When a (0 1 0)-oriented NbTiO4 surface [Cmmm] (3.4 Å thick film) is calculated with PBE, the workfunction is 5.25 eV.
When the (100) surface of orthorhombic PtSi [Pnma] (11.2 Å film) is calculated with PBEsol, the workfunction is 5.05 eV. In experiments on PtSi (Pnma), the work function is 5.4 eV (approximate mid-value of reported values).
We ran PBEsol on a substitutional Li impurity at the Pb site (Li_Pb) (next to 5 S and 1 Te) in Pb7S5Te2 [P-1] (1 out of 14) and found that its a is 4.218 Å, its unit-cell parameter b is 7.374 Å, its cell parameter along the c axis is 12.78 Å, its average of the 6 shortest interatomic distances from the doping site is 2.933 Å and its lattice volume change on a per-atom basis is -2.205 %.
We ran r²SCAN+SOC on TiZr4HfN6 [Cm] and found that its density of electronic states g(E) within roughly 0.4 eV on either side of the Fermi level is 0.283 states/eV per atom.
We ran PBE on a (1 0 0)-oriented NiPd2IrGe2 surface [P4/nmm] (5.6 Å thick film) (remark: doubtful: it includes the strain energy of another functional's geometry) and found that its E_surf is 1.38 J/m².
We ran Stillinger-Weber (force field) on Zn2Hg4Se2STe3 [Pm] and found that its atomic volume is 28.3 A^3/atom.
When a (11-20)-oriented CuPt-ordered In0.5Ga0.5P surface [R3m] (8.0 Å thick film) is calculated with HSE06@PBE, the ionization potential (IP) is 5.70 eV.
We ran PET-MAD-S 1.6 (machine-learned potential) on a (1 1 0)-oriented L10 AuPd surface (6.0 Å thick film) and found that its E_surf is 1.36 J/m².
When a (11-20)-oriented MoHfN2 surface [P-6m2] (4.5 Å thick film) is calculated with vdW-DF-C09, the workfunction is 3.47 eV.
When a two-dimensional (2D) nanosheet of beta-InSe (3-layer-thick film) is calculated with HSE06@PBE, the electron affinity χ is 4.48 eV. Experimentally, InSe (layered, R3m) has an electron affinity of 4.45 eV (few layers).
We ran MACE-MPA-0 (machine-learned potential) on Cd2Hg3SeTe4 [Imm2] and found that its ΔHf is -0.31 eV atom⁻¹.
We ran PBEsol on Sn substituting for Ga in Ir4In5Ga3 [P-43m] (1 in 6) and found that its density of electronic states g(E) within roughly 0.4 eV on either side of the Fermi level is 0.461 states/eV per atom.
We ran PBEsol on a (11-20)-oriented ordered PbSe0.5Te0.5 surface [R-3m] (8.9 Å thick film) and found that its ionization potential (IP) is 4.77 eV.
When LuScTa2O8 [Cm] is calculated with r2SCAN, the calculated density is 6.862 g/cm³, the average nearest-neighbour interatomic distance is 1.952 Å, the a is 13.14 Å, the unit-cell parameter b is 3.932 Å, the cell parameter along the c axis is 6.946 Å and the β (conventional cell) is 106.9 deg.
We ran WC on Sn2Rb2O3 [R-3m] and found that its computed band gap is 0.96 eV.
We ran r2SCAN on a neutral H interstitial (H_i) in ordered Cd0.5Zn0.5Te [P3m1] (36-atom supercell, referenced to the pure elements) (remark: doubtful) and found that its E_f is 2.19 eV.
When a neutral vacant Al site (Va_Al) in AlNa3P2 [C2/c] (24-atom supercell, referenced to the pure elements) is calculated with PBEsol, the E_f is 4.35 eV.
When AlScO3 [R3c] is calculated with PBEsol, the hole eff. mass (directional harmonic avg.) is 1.058 m_0, the G_VRH is 103.3 GPa, the modulus of elasticity (Hill average) is 262.3 GPa, the elastic constant C11 is 383.5 GPa, the elastic constant C12 is 178.2 GPa and the elastic constant C13 is 99.54 GPa. In the lab, AlScO3 (perovskite, Pnma) shows a shear modulus of 140 GPa (isotropic aggregate value).
When TiSiC2 [P3m1] is calculated with revPBE (remark: doubtful: it includes the strain energy of another functional's geometry), the ΔHf is -0.18 eV atom⁻¹.
When Al3GaN3P [P3m1] is calculated with PET-OMAD-S (machine-learned potential), the elastic constant C44 is 69.75 GPa, the Hill-averaged Poisson ratio is 0.288, the empirically estimated Vickers hardness is 10.91 GPa, the longitudinal sound velocity vl (polycrystalline) is 8.153 km s⁻¹, the polycrystalline transverse sound velocity is 4.446 km s⁻¹ and the ΘD (elastic) is 632.9 K.
When a substitutional Hg impurity at the Li site (Hg_Li) (site 2 of 2) in NbTaLi2O6 [R3] (1 out of 8) is calculated with r2SCAN, the computed largest gap near EF is 3.185 eV and the computed occupied-unoccupied gap is 0.000 eV.
We ran LDA on a sheet of Ga2TeSe [P63mc] (1 layer) (remark: doubtful) and found that its ionization potential (IP) is 5.21 eV.
When a (001) film of CoP (about 11 Å thick, with As for the outermost P) is calculated with PBE, the workfunction is 4.74 eV.
We ran HSEsol on a neutral Li interstitial in YPaO4 [I41/amd] (24-atom cell) and found that its computed largest gap near EF is 4.709 eV and its computed occupied-unoccupied gap is 0.000 eV.